Calculated properties

Ba₅Sr₂O₅(O₂)₂ in I4/mmm; r²SCAN; static permittivity 38.3
RbIr4GaAl2Ge in I4mm, (001) surface; r²SCAN+rVV10; surface energy 0.60 J/m²
Cu₁₅O₁₄(O₂) in P1̄; r²SCAN+U+rVV10; volume 10.0 Å³ per atom
BSI in Pca2₁; a learned potential, on a structure that the potential relaxed and DFT didn't; volume by a learned potential, on a structure that it relaxed and DFT didn't 21.71 Å³ per atom; formation energy by a learned potential, on a structure that it relaxed and DFT didn't -0.318 eV per atom; energy above rivals by a learned potential, on a structure that it relaxed and DFT didn't 50 meV per atom
Cu₂In₂SiS₆ in Cc; HSE; calculated band gap 1.81 eV
Ta₃₆InSi₁₇C₁₈ in R3m; r²SCAN; shear modulus 117 GPa; Young's modulus 301 GPa
ScCo₂P₂ in I4/mmm, (1 0 2) slab; r²SCAN; work function 4.46 eV
V₂WCr₂As₄ in C2/m; GGA-PBEsol; volume 14.8 Å³ per atom
Ba10La2Cu3O6N6 in Immm; r²SCAN; bulk modulus 75 GPa
BiAlTe₂ in P3̄m1; r²SCAN+rVV10; density 6.25 g/cm³; energy above competing phases 189 meV/atom; cohesive energy 3.04 eV/atom; states at Fermi level 0.36 per eV per atom
Tl₄TiO₄ in P4₂/n; r²SCAN; electronic permittivity by r2SCAN 5.82
alpha-sodium aluminate in R3̄m, (101̄4) slab; r²SCAN; surface energy 0.88 J/m²
Ta₃Re₂Au₂ in I4/mmm; the RPA on formation and cohesion (on r²SCAN's orbitals); formation energy by the RPA -0.22 eV per atom; cohesive energy by the RPA 6.87 eV per atom
LuBi3O6 in P-1; r²SCAN+U; density 8.63 g/cm³; energy above competing phases 75 meV/atom
Na₃AgSn₂S₆ in C2/m, (1 3 0) slab; r²SCAN+rVV10; surface energy 0.56 J/m²
TlInSb₂ in I4̄2d; r²SCAN+rVV10; density 6.53 g/cm³; energy above competing phases 80 meV/atom; cohesive energy 2.66 eV/atom; states at Fermi level 0.01 per eV per atom
PdGa₅Al₃O₁₄ in Cm, (0 1 0) slab; r²SCAN; surface energy 2.02 J/m²
Cd₃ZnSe₄ in P4̄3m, Agᵢ; r²SCAN+rVV10; volume that one added Ag atom takes up 16.9 Å³; change of the cell's net moment with one Ag atom added 0.00 μB
Si3Se2S4 in Ibam; r²SCAN+rVV10; volume 25.5 Å³ per atom
ReSiB in I4mm, (110) surface; r²SCAN; work function 4.55 eV
potassium permanganate in Pnma; r²SCAN+U+rVV10; energy of formation -1.34 eV per atom [measured: formation enthalpy -837.2 kJ/mol (298.15 K)]
BaHf₆N₈ in P2/c; r²SCAN+rVV10; bulk modulus 166 GPa
α-Zn2V2O7 in C2/c; r²SCAN+rVV10; net moment 0.00 μB per atom
tin monosulfide in P2₁3; r²SCAN; electronic permittivity by r2SCAN 9.44 [measured: SnS (Pnma): electronic permittivity 19 (single crystal, along b, 300 K, oscillator fit to polarised far-infrared reflectivity)]
Se16O31 in C2; r²SCAN+rVV10; bulk modulus 31 GPa
LaY₂O₄ in R3̄m, (101̄1) slab; r²SCAN (remark: on (10−11), next to La and Y); energy of H2's fragments side by side in r2SCAN -2.41 eV
Bi₃SbS₆ in Pmc2₁; HSE; calculated band gap 1.82 eV
β-indium monoselenide; r²SCAN+rVV10; volume 29.4 Å³ per atom
WNi₅Cu₃ in Pmmn, (0 0 1) slab; r²SCAN; adsorption energy of whole H2O in r2SCAN -0.56 eV
Sr5O2(AsO4)2 in P21; HSE; volume 16.6 Å³ per atom
yttrium oxyfluoride in Pnma; HSE; calculated band gap 7.06 eV [measured: YOF (R-3m): band gap 7.2 eV (powder)]
Zn₂SnSiN₄ in Pc, (0 1 0) slab; r²SCAN+rVV10; surface energy 2.06 J/m²